PBEsol gives rhombohedral Ga2ZnLa (space group R-3m) (using the LaAuGa2 cell parameters) (remark: without LO-TO splitting) a top optical phonon of 185 cm⁻¹. HSE06 predicts that cubic TaKO3 (space group Pm-3m) (biaxial ε_∥ = -0.75%, (110) plane) has a calculated band gap of 3.50 eV. As measured, unstrained TaKO3 (Pm-3m) has a band gap of 3.6 eV (powder, diffuse reflectance absorption spectroscopy). r2SCAN predicts that rhombohedral Y3LaBa3O9 (space group R3) has a static permittivity of 19.5. r2SCAN predicts that tetragonal ordered Nb0.2Ta0.8 (space group I4/mmm) has a resistivity times mean free path, ρλ (along c) of 5.165 10⁻¹⁶ Ω m². HISS predicts that La2Rh2Au (space group P2/m) has a density of states within about 0.4 eV of the Fermi level of 0.431 states/eV per atom. HSE12 predicts that MoCuO4-III (space group P-1) (biaxial ε_∥ = -1.5%, (010) plane) (remark: not the ground state) has a largest spin moment on one atom of 0.800 μB, an energy relative to the unstrained cell of 3.162 meV/atom and a mean in-plane stress, positive in tension of -3.009 GPa. HSE06 gives hexagonal Ga2CuAuO4 (space group P-6m2) (8 GPa) a lowest optical phonon at the zone centre (negative if imaginary) of 44.47 cm⁻¹. B1WC predicts that wurtzite MgTe has a volume of 33.0 Å³ per atom. When it is measured, the volume is 33.00 Å³/atom (diffraction). r2SCAN predicts that hexagonal CuY (space group P6_3/mmc) (using the YPt cell parameters) (remark: doubtful; without LO-TO splitting) has a top optical phonon of 148 cm⁻¹. PBEsol+D3(BJ) predicts that Ba2GeTe4 (space group P21/m) has a hole mass (harmonic mean over directions) of 0.291 m_e. MACE-MPA-0+D3(BJ) (machine-learned potential) gives monoclinic GeO2 (space group Cc) a volume of 16.4 Å³ per atom. As measured, GeO2 (P42/mnm) has a volume of 9.26 Å³/atom (diffraction). r2SCAN gives Hg2Ge2P3Sb (space group C2) a bulk modulus of 65 GPa. revPBE0 predicts that CdZn3S3Te (space group Cm) has a volume of 23.8 Å³ per atom. r2SCAN+D3(BJ)-ATM+SOC predicts that tetragonal InYSbAsO8 (space group I-4m2) has a volume of 13.2 Å³ per atom. HSE06 gives InGaSTe2 (space group Cc) (-0.5% biaxial strain in the (001) plane) a calculated smallest direct gap of 2.132 eV. PET-OMat-S (machine-learned potential) predicts that tetragonal Zn3Co (space group I4/mmm) (remark: without LO-TO splitting) has a top optical phonon of 210 cm⁻¹. mTASK gives trigonal MnLaSbO6 (space group P312) (biaxial ε_∥ = -3%, (10-10) plane) a largest spin moment on one atom of 3.126 μB. r2SCAN+D3(BJ) predicts that trigonal PtSeTe (space group P-3m1) (under uniaxial strain of -2.25% in the [1-100] direction, other dimensions fixed) has a lowest optical phonon at the zone centre (negative if imaginary) of 36.97 cm⁻¹. HSE06 gives tetragonal Hf4AlN4 (space group I4/m) a volume of 12.2 Å³ per atom. PBEsol gives trigonal Ti3NbSb2P2 (space group P3m1) (uniaxial strain ∥ [0001]: +3%) a lowest optical phonon at the zone centre (negative if imaginary) of 95.35 cm⁻¹. PBEsol predicts that cubic HfS2 (space group Fd-3m) has an energy of formation of -1.60 eV per atom. LDA predicts that O1-NiO2 (space group P-3m1) (remark: doubtful: it relaxed to a cell whose proportions differ from the given one's by over 8%) has an energy of formation of -1.03 eV per atom. r2SCAN predicts that hexagonal Au2ScMgSi2 (space group P-6m2) has an energy of formation of -0.62 eV per atom. HSE06 predicts that monoclinic Au2AgRbSe2 (space group C2/m) has a calculated smallest direct gap of 2.618 eV.